HSE06 gives Ge6SiO8 (F-43m) (on the lattice of Sn6SiO8) a theoretical minimum direct energy gap of 3.961 eV.
evGW0@PBEsol predicts that rhombohedral PdPbCl6 (R-3m) has a theoretical minimum direct energy gap of 2.812 eV.
TPSSh predicts that InGa3SbAs3 (Amm2) has a theoretical minimum direct energy gap of 0.513 eV.
GW (G0W0@r2SCAN) gives YSeO3F (P21/m) (+1.5% uniaxial strain along [100]) a theoretical minimum direct energy gap of 6.766 eV.
HSE06 predicts that rhombohedral ordered In0.5Al0.5N (R-3m) (+0.8% biaxial strain in the (11-20) plane) has a theoretical minimum direct energy gap of 3.400 eV. Measurements on In0.5Al0.5N (alloy, wurtzite, P63mc) find an optical gap of 2.56 eV (film, sputtered on sapphire, degenerate n-type 10^20-10^21 cm-3, Burstein-Moss shifted).
PBE0 predicts that orthorhombic ordered AlP0.75As0.25 (Amm2) has a theoretical minimum direct energy gap of 2.840 eV.
HSE06 gives tetragonal calcium fluoride (P42/mnm) a theoretical minimum direct energy gap of 8.977 eV. When CaF2 (Fm-3m) is measured, the smallest direct gap is 12.1 eV (far-UV reflectance).
LC-ωPBE gives orthorhombic Cs2PdH3Cl (Amm2) a theoretical minimum direct energy gap of 8.501 eV, an isotropic shear modulus μ (Hill approximation) of 7.06 GPa, an aggregate Young's modulus Y (VRH) of 16.55 GPa, a Poisson's ratio (Voigt–Reuss–Hill average) of 0.172, an isotropic aggregate VP of 2.166 km/s and a transverse acoustic velocity vT in polycrystalline form of 1.363 km/s.
HSE06 predicts that chalcopyrite cadmium tin arsenide (I-42d) has a theoretical minimum direct energy gap of 0.211 eV. As measured, it has a band gap of 0.26 eV (chalcopyrite).
LDA+U gives CdSnSeO6 (P312) a theoretical minimum direct energy gap of 1.487 eV.
HSE12 gives orthorhombic La2SSe2 (Immm) a theoretical minimum direct energy gap of 2.640 eV.
DD-r2SCANH gives orthorhombic Pb2SnSeTe2 (Imm2) a theoretical minimum direct energy gap of 0.540 eV.